Lu2Ru3Si5 (P4/mnc): theory against experiment

Volume: expt.: 15.69 Å³/atom (diffraction) | calculated: r²SCAN 15.54 Å³/atom